Task: estimate the PET-OMAD-S (machine-learned potential) result for PbZn4S2Te3 (space group Cm).
Answer: lowest zone-center optical phonon frequency (negative if imaginary) 22.70 cm-1

Q: What does PBEsol+SOC give for In4Ni4Co4Zr3Hf (space group No. 215)?
A: The magnetic moment per atom is 0.20 μ_B/atom.

Task: estimate the DFT (r2SCAN) result for RuTiSrBaO6 (space group No. 216) (under uniaxial strain of +3% in the [111] direction).
Answer: cell volume per atom 12.6 Å3/atom

Q: What does hybrid DFT (HSE06) give for Ti3Sn (space group Cmcm) (-3% biaxial strain in the (001) plane)?
A: The cell volume per atom is 16.9 Å3/atom.

Q: What does hybrid DFT (HSE06) give for Rh3RuZr2Hf2 (space group No. 1)?
A: The computed E_gap is 0.00 eV.

Q: What does PBEsol+DMFT give for InNiCoSb (space group No. 51)?
A: The maximum long-time d-shell magnetic moment in the paramagnetic phase is 0.500 μ_B, the maximum instantaneous local moment of a d shell is 1.439 μ_B and the ratio of the quasiparticle effective mass to the band mass is 1.819.

Q: What does hybrid DFT (HSE06) give for HZnOF (space group No. 31)?
A: The computed E_gap is 4.74 eV.
Measurements on HZnOF (Pna21) find an optical gap of 3.25 eV (298 K, indirect transition assumed in Tauc analysis, UV-Vis Tauc plot).

Task: estimate the HISS result for CH6BF4N3 (space group No. 160) (P = 2 GPa).
Answer: computed smallest valence-to-conduction band gap at the same k-point 8.278 eV and hole effective mass (harmonic mean over directions) 3.153 m_0
When CH6BF4N3 (R3m) at ambient pressure is measured, the optical gap is 6.42 eV (UV transmission cut-off edge).

Q: What does DFT (LDA) give for Ga2ZnTi5 (space group No. 139)?
A: The mean density of states in a window of roughly ±0.2 eV centred on EF is 0.971 states/eV per atom.

Task: estimate the SG4 result for AlPd6Ta (space group No. 123) (under uniaxial strain of -1% in the [001] direction).
Answer: mean density of states in a window of roughly ±0.2 eV centred on EF 0.128 states/eV per atom, elastic strain energy 0.926 meV per atom and uniaxial stress (tension positive) -1.902 GPa

Task: estimate the PET-MAD-S 1.6 (machine-learned potential) result for Mg2Hg2SSe3 (space group R3m).
Answer: heat of formation -0.89 eV/atom

Q: What does DFT-PBEsol give for RhKF6 (space group No. 148) (biaxial ε∥ = -2%, (10-10) plane)?
A: The cell volume per atom is 14.1 Å3/atom.

Task: estimate the DFT (r2SCAN) result for Hg3Pb4S6Se (space group No. 160).
Answer: average electron effective mass 0.14 m_0

Task: estimate the SevenNet-0 (machine-learned potential) result for HgRuBa2N (space group No. 123).
Answer: GH 17.50 GPa, Young's modulus (Voigt–Reuss–Hill average) 46.66 GPa, C11 61.19 GPa, C12 20.08 GPa, C13 29.51 GPa and C33 198.4 GPa

Q: What does DFT (LDA) give for GaMnHfC (space group No. 187) (spin-polarized, FM)?
A: The magnetic moment per atom is 0.23 μ_B/atom.

Task: estimate the SevenNet-0 (machine-learned potential) result for Al5Mn2Mg (space group No. 139).
Answer: cell volume per atom 15.0 Å3/atom

Task: estimate the WC result for GaCo3 (space group No. 221).
Answer: magnetic moment per atom 0.98 μ_B/atom

Task: estimate the HSE06@PBE result for ZnBeTe2 (space group No. 115).
Answer: computed E_gap 2.38 eV

Task: estimate the DFT-PBEsol result for beta-CuCNS (space group No. 160) (biaxial ε∥ = -1%, (10-10) plane).
Answer: cell volume per atom 16.4 Å3/atom
Experiment gives unstrained CuCNS (Pbca) a volume of 16.53 Å³/atom (diffraction).

Task: estimate the hybrid DFT (HSE06) result for Bi2O2S (space group No. 58) (biaxial ε∥ = +1.5%, (100) plane).
Answer: maximum first-shell O–neighbour separation r_max 2.423 Å

Q: What does DFT (r2SCAN) give for NiCoBa2N2 (space group No. 47) (remark: doubtful: it includes the strain energy of another functional's geometry)?
A: The heat of formation is -0.51 eV/atom.

Q: What does hybrid DFT (HSE06) give for CoNi12Ag3 (space group P4/mmm) (remark: doubtful: the cell isn't fully relaxed)?
A: The heat of formation is 0.12 eV/atom.

Q: What does PET-OMat-S (machine-learned potential) give for CaSbNO2 (space group No. 140)?
A: The lowest zone-center optical phonon frequency (negative if imaginary) is -190.4 cm-1.

Q: What does evGW@r²SCAN give for Al2GaIn3As6 (space group No. 21)?
A: The computed E_gap is 1.30 eV.

Q: What does DFT (r2SCAN) give for SnAg4La5 (space group No. 123)?
A: The mean density of states in a window of roughly ±0.2 eV centred on EF is 0.896 states/eV per atom.

Task: estimate the PET-OMat-S (machine-learned potential) result for Ti4Sn3SrO12 (space group No. 38) (under uniaxial strain of -1% in the [010] direction).
Answer: cell volume per atom 14.1 Å3/atom

Task: estimate the LDA+U result for C14H8Fe2N6O4S4 (space group No. 2) (P = 4 GPa).
Answer: max. atomic spin moment ms 3.016 μ_B

Task: estimate the r²SCAN-L result for Pb3Ni2IrLa3 (space group No. 189) (biaxial ε∥ = -1.5%, (0001) plane).
Answer: computed E_gap 0.00 eV

Q: What does PBEsol+DMFT give for antiperovskite Mn4N (space group Pm-3m)?
A: The maximum long-time d-shell magnetic moment in the paramagnetic phase is 3.862 μ_B and the maximum instantaneous local moment of a d shell is 3.953 μ_B.

Task: estimate the DFT-PBEsol result for Cr7Ge (space group Pm-3).
Answer: mean density of states in a window of roughly ±0.2 eV centred on EF 0.938 states/eV per atom

Q: What does DFT (r2SCAN) give for BiU2N2 (space group No. 139) (biaxial ε∥ = +1.6%, (001) plane)?
A: The mean density of states in a window of roughly ±0.2 eV centred on EF is 1.039 states/eV per atom, the spin polarization P close to the Fermi level is 85.54 %, the max. atomic spin moment ms is 1.402 μ_B, the elastic strain energy is 6.687 meV per atom and the mean in-plane normal stress in the tension-positive convention is 3.420 GPa.

Task: estimate the HSEsol result for C14H16As2S6 (space group No. 2) (P = 4 GPa).
Answer: computed E_gap 1.03 eV